{"compound": "cubic rhenium trioxide", "system": "under uniaxial strain of +0.5% in the [111] direction", "method": "r2SCAN+D3(BJ)-ATM", "resistivity times mean free path, ρλ (in the basal plane) [10⁻¹⁶ Ω m²]": 13.09, "resistivity times mean free path, ρλ (along c) [10⁻¹⁶ Ω m²]": 12.82, "energy relative to the unstrained cell [meV/atom]": 0.211, "uniaxial stress, positive in tension [GPa]": 1.022}
{"compound": "Cu2CdSiS4", "space_group": "Pmn21", "system": "-1.5% uniaxial strain along [010]", "method": "r2SCAN", "static permittivity": 9.2}
{"compound": "rhombohedral Al2In3N3Sb2", "space_group": "R3m", "method": "PBEsol", "theoretical band gap [eV]": 0.00}
{"compound": "orthorhombic FeMnB2", "space_group": "Amm2", "system": "biaxial ε∥ = +1.5%, (001) plane", "method": "MACE-MPA-0 (machine-learned potential)", "remark": "without LO-TO splitting", "top optical phonon [cm-1]": 690}
{"compound": "orthorhombic Ir2C", "space_group": "Pnnm", "method": "HSE06", "lowest optical phonon at the zone centre (negative if imaginary) [cm⁻¹]": 72.54}
{"compound": "trigonal Al2GaP3", "space_group": "P3m1", "system": "pressurized to 0.5 GPa", "method": "WC+SOC", "theoretical band gap [eV]": 1.40}
{"compound": "tetragonal ZnGa2In", "space_group": "P4/mmm", "method": "r2SCAN", "energy of formation [eV/atom]": 0.20}
{"compound": "orthorhombic ZnCd2CaO4", "space_group": "Imma", "method": "MACE-MPA-0 (machine-learned potential)", "lowest optical phonon at the zone centre (negative if imaginary) [cm⁻¹]": -59.37}
{"compound": "Y2RuAl", "space_group": "P4/mmm", "method": "vdW-DF-cx", "density of states within about 0.2 eV of the Fermi level [states/eV per atom]": 0.532, "mean Fermi velocity [10⁵ m/s]": 4.735}
{"compound": "rhombohedral Al9LaSc2", "space_group": "R-3m", "method": "r2SCAN", "resistivity from phonons at 300 K (in the basal plane) [μΩ cm]": 27.98, "resistivity from phonons at 300 K (along c) [μΩ cm]": 38.47, "electron-phonon coupling constant λ": 0.378, "electrons' mean free path at 300 K [nm]": 6.267}
{"compound": "monoclinic ZrSSe", "space_group": "P21/m", "system": "biaxial ε∥ = +1.5%, (100) plane", "method": "r2SCAN+D3(BJ)", "lowest optical phonon at the zone centre (negative if imaginary) [cm⁻¹]": 65.04}
{"compound": "Ru2GaP", "space_group": "P4/mmm", "method": "HSE06", "theoretical band gap [eV]": 0.00}
{"compound": "hexagonal CoGeN2", "space_group": "P63/mmc", "method": "LDA", "lowest optical phonon at the zone centre (negative if imaginary) [cm⁻¹]": 71.47}
{"compound": "NaSrAlF6", "space_group": "P312", "method": "LDA", "energy of formation [eV/atom]": -3.74}
{"compound": "CdIn2Te4", "space_group": "I4/m", "method": "PBEsol", "theoretical band gap [eV]": 0.37, "measured": "CdIn2Te4 (I-4): band gap = 1.15 eV (indirect)"}
{"compound": "In4NAs3", "space_group": "R3m", "system": "-2.4% biaxial strain in the (0001) plane, other dimensions held", "method": "r2SCAN", "mean distance to the nearest neighbour [Å]": 2.429, "shortest distance from As to its first shell of neighbours [Å]": 2.546, "longest distance from As to its first shell of neighbours [Å]": 2.613}
{"compound": "cubic Pt3Ta", "space_group": "Pm-3m", "method": "HSE06", "volume [Å³/atom]": 15.5, "measured": "Pt3Ta (Pmmn): volume = 15.39 Å³/atom (diffraction)"}
{"compound": "orthorhombic GaAlAu4Mg2Ca2", "space_group": "C222", "method": "r2SCAN", "lattice constant a [Å]": 5.923, "lattice constant b [Å]": 12.05, "lattice constant c [Å]": 5.921, "density [g/cm³]": 7.961, "mean distance to the nearest neighbour [Å]": 2.756, "shortest distance from Al to its first shell of neighbours [Å]": 2.616}
{"compound": "trigonal Ga3SbN3As", "space_group": "P3m1", "system": "cell parameters taken from Ga3AlN3As", "method": "r2SCAN+SOC", "theoretical band gap [eV]": 0.00}
{"compound": "HfTa2Pt2S10", "space_group": "C2/m", "method": "rVV10", "volume [Å³/atom]": 20.6}
{"compound": "cubic GaLa3C", "space_group": "Pm-3m", "method": "optPBE-vdW", "density of states within about 0.2 eV of the Fermi level [states/eV per atom]": 0.777, "shear modulus (Hill average) [GPa]": 34.78, "Young's modulus (Hill average) [GPa]": 86.54, "elastic constant C11 [GPa]": 111.3, "elastic constant C12 [GPa]": 28.88, "elastic constant C44 [GPa]": 31.06}
{"compound": "YHfCu4Al2", "space_group": "P-6m2", "method": "MACE-MPA-0 (machine-learned potential)", "volume [Å³/atom]": 16.4}
{"compound": "dhcp palladium", "system": "under uniaxial strain of -1.6% in the [11-20] direction", "method": "MEAM (force field)", "volume [Å³/atom]": 14.7, "measured": "unstrained Pd (Fm-3m): volume = 14.71 Å³/atom (diffraction)"}
{"compound": "trigonal Zn3CdS3Te", "space_group": "P3m1", "system": "pressurized to 2 GPa", "method": "DD-RSH-CAM", "theoretical band gap [eV]": 1.59}